Calculated properties

Li2 N2 Si1 [Pna2₁] by r²SCAN => E_f -1.08 eV atom⁻¹
BiUSe [P4/nmm] by r²SCAN => E_f -1.07 eV atom⁻¹
quartz-type BPO₄ [P3₁21] by r²SCAN => E_f -2.45 eV atom⁻¹
CsCl-type CsF [Pm-3m] by r²SCAN0 => E_f -2.81 eV atom⁻¹ [expt.: CsF (cubic, Fm-3m): formation enthalpy = -553.5 kJ/mol (298 K)]
C2 Eu1 N2 O2 [Fdd2] by r²SCAN+rVV10 => E_f -1.25 eV atom⁻¹
Li2NiTcO4 [P2/c] by r²SCAN+U => E_f -1.85 eV atom⁻¹
As1 Y1 Yb1 [I4/mmm] by r²SCAN+rVV10 => E_f -1.14 eV atom⁻¹
Al2 Cd1 La1 [Cmcm] by r²SCAN => E_f -0.45 eV atom⁻¹
Ag1 Ni1 Ti4 [P4/mmm] by r²SCAN => E_f -0.16 eV atom⁻¹
Cm₆WO₁₂ [R-3] by r²SCAN => E_f -3.34 eV atom⁻¹
Cl3 K1 Pd1 [Pnma] by r²SCAN => E_f -1.31 eV atom⁻¹
Ag1 Fe1 O8 S2 [C2/m] by r²SCAN => E_f -1.35 eV atom⁻¹
V1 Zn3 [P4/mmm] by r²SCAN => E_f -0.11 eV atom⁻¹
Cl9 Cs3 Sc2 [P-3m1] by r²SCAN+rVV10 => E_f -2.53 eV atom⁻¹
La2 Mn1 Ni1 O6 [Fm-3m] by r²SCAN+U => E_f -2.81 eV atom⁻¹
Gd1 Pt2 Sn1 [P6₃/mmc] by r²SCAN => E_f -1.03 eV atom⁻¹
Al4 Fe1 Zr5 [Cm] by r²SCAN => E_f -0.45 eV atom⁻¹
Co1 Ge1 Na2 O4 [Pc] by r²SCAN => E_f -1.74 eV atom⁻¹
FeCr3S6 [R3] by HSE06 => E_f -0.90 eV atom⁻¹
Au4 In6 Rb1 [P-6m2] by PBE => E_f -0.27 eV atom⁻¹
Ti₂CH [Fd-3m] by r²SCAN => E_f -0.76 eV atom⁻¹
Cs3CoFeO5 [P3m1] by r²SCAN+rVV10 => E_f -1.58 eV atom⁻¹
Co1 Fe1 Mn1 Ni1 [F-43m] by r²SCAN => E_f -0.20 eV atom⁻¹
Si3 Ti5 [I4/mcm] by r²SCAN => E_f -0.78 eV atom⁻¹ [expt.: Si3 Ti5 (P63/mcm): formation enthalpy = -592 kJ/mol, or -0.767 eV/atom (high-temperature direct synthesis calorimetry)]
Cl2 Mg1 [P-3m1] by PBE => E_f -1.91 eV atom⁻¹ [expt.: Cl2 Mg1 (chloromagnesite, R-3m): formation enthalpy = -153.28 kcal/mol]
As6 Pd5 Ti6 [Amm2] by r²SCAN => E_f -0.80 eV atom⁻¹
Cl1 Ge2 Si7 [R-3m] by r²SCAN+rVV10 => E_f -0.16 eV atom⁻¹
D022 Ni₃Al by r²SCAN => E_f -0.37 eV atom⁻¹ [expt.: Ni3Al (Cu3Au type, Pm-3m): formation enthalpy = -0.408 eV/atom]
Au1 Hf1 K1 Te3 [P2₁/m] by r²SCAN => E_f -0.89 eV atom⁻¹
Al1 F7 La1 Na1 [P2₁] by r²SCANh => E_f -3.99 eV atom⁻¹
Fe1 Mo1 O4 [F-43m] by r²SCAN => E_f -1.83 eV atom⁻¹ [expt.: Fe1 Mo1 O4 (phase not stated): formation enthalpy = -257 kcal/mol (298 K)]
BaNiGe3 [I4mm] by r²SCAN => E_f -0.44 eV atom⁻¹